Computed values

HSE06@PBE gives InAlN2 [Pna21] a calculated bandgap of 2.75 eV. When Al0.5In0.5N (alloy, wurtzite, P63mc) is measured, the optical gap is 2.56 eV (film, sputtered on sapphire, degenerate n-type 10^20-10^21 cm-3, Burstein-Moss shifted).
LAK predicts that Sc2InGa2N5 [R3m] (remark: doubtful: it includes the strain energy of another functional's geometry) has a formation energy of -0.85 eV atom⁻¹.
DFT (PBE) gives W2CoAg [Pmmm] (on the lattice of Ru2CoAg) (remark: doubtful) a magnetic moment per atom of 0.05 Bohr magnetons per atom.
PBE0 predicts that Mg2ZrTiO6 [P4/mmm] (at 5 GPa) has a calculated Eg (direct) of 3.267 eV.
DFT (PBEsol) predicts that SnGeSi4 [C2221] has a conduction-band effective mass of 0.26 mₑ.
DFT (PBEsol) gives FeCoPdNi [Pmmm] (+3% uniaxial strain along [010], other dimensions held) a DOS within ~0.2 eV of EF of 0.810 states/eV per atom, a spin polarization ratio near the Fermi energy of -62.71 %, a highest spin moment of any atom of 2.941 μB, an E_strain of 8.400 meV/atom and a stress along the uniaxial loading direction (positive for tension) of 8.306 GPa.
r2SCAN meta-GGA gives AlGaB2N4 [Amm2] (-1% uniaxial strain along [001]) a calculated bandgap of 3.66 eV.
DFT (PBE) predicts that Ge1 H2 Mo1 O6 [R-3, No. 148] has a formation energy of -1.21 eV atom⁻¹.
PET-MAD-S 1.6 (machine-learned potential) gives Ta2Nb2AsP3 [Cm] (+1.2% biaxial strain in the (010) plane) a volume of 16.5 A^3/atom.
DFT (PBEsol) predicts that Mg3 N3 V1 [Cmcm, No. 63] has a formation energy of -0.92 eV atom⁻¹.
DFT (PBEsol) gives CsCl-type IrGa [Pm-3m] a volume of 13.8 A^3/atom. When it is measured, the volume is 13.55 Å³/atom (diffraction).
PBE0 predicts that C2 K2 Pt1 [P-3m1, No. 164] (+2% (0001) biaxial strain) (remark: doubtful: it includes the strain energy of another functional's geometry) has an E_strain of 3.321 meV/atom.